Simulation summary

compound	symmetry	case	theory	volume per atom [Å3/atom]	measured
tetragonal Al2As4ScY	I4/mmm	-	r2SCAN	21.0	-
rhombohedral GeSnTe2	R-3m	biaxially strained by -2% in the (11-20) plane	PBEsol	27.5	-
tetragonal Ba3F2O5Sc2	I4/mmm	-	LDA	15.1	-
B3 zinc(II) oxide	-	-	MACE-MPA-0+D3(BJ) (machine-learned potential)	12.2	ZnO (P63mc): volume = 11.80 Å³/atom (diffraction)
orthorhombic titanium monosilicide	Cmmm	biaxially strained by +1.2% in the (100) plane	PBEsol	14.3	-
TmEuNiAs2	P63mc	-	PBE+U	22.1	-
monoclinic MgO3Zn2	Cm	biaxially strained by -0.8% in the (001) plane	PET-OMat-S (machine-learned potential)	12.2	-
Ruddlesden-Popper Ba2O4Zr	-	-	vdW-DF	17.9	volume = 17.16 Å³/atom (diffraction)
orthorhombic HfSi6Ta2	C222	-	PBEsol	14.8	-
rhombohedral NbY	R-3m	-	PBE	23.4	-
SnWO5	Cm	at 5 GPa	PBEsol	12.3	-
rutile niobium dioxide	P42/mnm	-	LDA	11.4	NbO2 (I41/a): volume = 11.68 Å³/atom (diffraction)
Ta3Ti2C5	I4/mmm	-	r2SCAN	10.8	-
NiAs-type PtSb	P63/mmc	-	PBE	21.4	volume = 20.20 Å³/atom (diffraction)
tetragonal AlC2Ti	P4/mmm	-	rev-vdW-DF2	10.0	-
LuNbO4	P2/c	-	MACE-MPA-0+D3(BJ) (machine-learned potential)	11.8	-